Calculated properties

According to HSE06, a neutral Se vacancy in Hf6FeSe2 (P31m) (27-atom cell, from the pure elements) (remark: doubtful: it includes the strain energy of another functional's geometry) has a defect formation energy of 4.43 eV.
According to AM05, tetragonal Mg-Sc-Zn compound MgSc₂Zn (P4mm) has a computed electronic band gap of 0.00 eV.
According to PBEsol, the (110) surface of tetragonal strontium molybdenum fluoride SrMoF₆ (I4/m) (t_film = 8.7 Å) has a mean nearest-neighbour distance of 1.995 Å, a vertical distance between the film's topmost and bottommost nuclei of 8.387 Å and a shortest nearest-neighbor distance of 1.854 Å.
According to PET-OMAD-S (machine-learned potential), a neutral Hf vacancy (site 2 of 2) in Hf2TiC3 (P-3m1) (48-atom cell, from the pure elements) (remark: doubtful: the cell's symmetry or starting geometry may have kept it from a lower structure) has a defect formation energy of 9.51 eV.
According to MS1, hexagonal Ca-Ag-Ga compound CaAg₆Ga₄ (P-6m2) has an average DOS within approximately ±0.4 eV of the Fermi level of 0.346 states/eV per atom.
At the HSE06 level, the (11-20) surface of trigonal hafnium zirconium carbide HfZrC (P3m1) (t_film = 4.9 Å) (remark: doubtful: it includes the strain energy of another functional's geometry) shows a surface formation energy of 2.52 J/m^2.
According to HSE06, monoclinic V-Mo compound V₅Mo (C2/m) (remark: doubtful: it includes the strain energy of another functional's geometry) has an E_form of -0.06 eV per atom.
According to r2SCAN+D4, the (100) surface of tetragonal barium lanthanum oxide Ba₃LaO₄ (I4/mmm) (t_film = 13.4 Å) has a work function Φ of 2.50 eV.
According to HSE06, the (010) surface of monoclinic Ba₂CN₂I₂ (C2/m) (t_film = 11.9 Å) (remark: doubtful: the cells may differ in a second way, such as a distortion that only some of them made, so their differences needn't come from the stated change) has an ionisation energy of 5.63 eV.
At the SevenNet-0 (machine-learned potential) level, a N-on-O substitution (site 4 of 4) in monazite-type calcium selenate (sublattice concentration 1/16) shows a substitution energy of 4.42 eV.
At the PBEsol level, triclinic Mg₂AsP₇ (P1) shows an E_onset (α = 10 μm⁻¹) of 1.950 eV, a reflectance at 589 nm of 37.61 %, an index of refraction at 589 nm of 4.080, a k (589 nm) of 0.594, an index of refraction at 193 nm of 1.618 and a k (193 nm) of 2.786.
According to HISS, a slab model of the (11-20) surface of barium aluminum tin hydride BaAlSnH (film thickness ~11 Å, plane indexed on the ordered lattice, F replacing the outermost H atoms) has an ionisation energy of 4.17 eV.
At the HSE06 level, an In-on-Mg substitution (14-fold site) in tetragonal Mg-Pd-Al compound Mg₅PdAl (P4/mmm) (sublattice concentration 1/20) shows an average DOS within approximately ±0.4 eV of the Fermi level of 0.296 states/eV per atom.
According to r2SCAN+rVV10, the (010) surface of orthorhombic Ni-Au-Sn compound NiAuSn₂ (Pmmn) (t_film = 9.0 Å) has an average DOS within approximately ±0.2 eV of the Fermi level of 0.479 states/eV per atom.
According to r2SCAN, a Ta-on-Zn substitution in rhombohedral indium gallium zinc oxide (InGaZnO₄) (R3m) (sublattice concentration 1/4) (remark: doubtful) has a substitution energy of 1.33 eV.
At the HSE06 level, a Pt-on-Ir substitution (next to 10 Ir and 2 Rh) in cubic Ir-Rh compound Ir₇Rh (Fm-3m) (sublattice concentration 1/28) shows a substitution energy of 0.10 eV.
At the r2SCAN level, a Zn-on-Ga substitution (site 3 of 3) in monoclinic Sc-Rh-Ga compound ScRh₆Ga₅ (C2/m) (sublattice concentration 1/15) shows a substitution energy of -0.02 eV.
According to r2SCAN+rVV10, an Au-on-Ni substitution in cubic nickel monoxide (NiO) (Fm-3m) (12.5% Au doping) (remark: not the ground state) has a net μ_spin per cell of 13 Bohr magnetons and a maximum atom-resolved spin moment of 1.703 Bohr magnetons.
At the AM05 level, a Sb-on-P substitution (site 3 of 4) in trigonal In₂PAs (P3m1) (sublattice concentration 1/12) (remark: doubtful: it includes the strain energy of another functional's geometry) shows a substitution energy of 0.34 eV.
According to LDA, a Ti-on-vanadium substitution (site 2 of 2) in hexagonal V₄InC₂As (P-6m2) (sublattice concentration 1/16) has an average DOS within approximately ±0.4 eV of the Fermi level of 0.625 states/eV per atom.
According to r2SCAN, cubic Mg₄Hf₃ZrRh₄Ga₄ (P-43m) has an atomic volume of 16.7 Å3/atom.
According to LDA, tetragonal Zr-Ni-Cu compound Zr₄NiCu (P4/mcc) has an average DOS within approximately ±0.4 eV of the Fermi level of 1.223 states/eV per atom.
At the MACE-MPA-0 (machine-learned potential) level, Zr4PtCu (P4/mmm) shows an atomic volume of 19.8 Å3/atom.
According to PBEsol, the (101) surface of NbSiSb (P4/nmm) (13.3 Å film) has a work function Φ of 4.76 eV.
According to r2SCAN, CaMoO3 (Pnma) has a lattice parameter a of 5.577 Å, a lattice constant b of 7.762 Å and a lattice parameter c of 5.420 Å. Measurements on it find a = 5.582, b = 7.78, c = 5.451 Å (diffraction, on the paper's own axes).
At the GAM level, the (11-20) surface of rhombohedral Ba-Rh-Pd-Ga compound BaRhPd₂Ga₄ (R-3m) (t_film = 10.6 Å) shows a work function Φ of 3.59 eV.
According to HSE06, Y3Zn (Cmmm) has a bulk modulus B of 46 GPa.
At the r2SCAN level, a Se-on-O substitution (3-fold site) in rhombohedral zinc manganese tin oxide ZnMn₂SnO₆ (R3) (sublattice concentration 1/24) shows a lattice parameter a of 5.254 Å, a lattice parameter c of 14.35 Å, an average bond length at the dopant site (3 nearest neighbors) of 2.393 Å and a relative variation of the volume per atom of 5.116 %.
At the HSE06 level, the (110) surface of tetragonal Sr-La compound SrLa₄ (I4/mmm) (t_film = 7.8 Å) (remark: doubtful) shows an average DOS within approximately ±0.2 eV of the Fermi level of 1.233 states/eV per atom.
According to mBEEF, the (10-10) surface of rhombohedral magnesium vanadium nitride MgVN₂ (R-3m) (t_film = 5.0 Å) (remark: doubtful: it includes the strain energy of another functional's geometry) has a surface formation energy of 2.25 J/m^2.
According to PBEsol, the (0001) surface of hexagonal Ag-Zn-In compound Ag₃ZnIn₃ (P6₃/mmc) (t_film = 8.9 Å) (remark: doubtful) has an average DOS within approximately ±0.2 eV of the Fermi level of 0.334 states/eV per atom.
At the LAK level, a 2D sheet of monoclinic SiSSe (P2₁/c) (2-layer slab) shows a computed E_g^dir of 3.648 eV.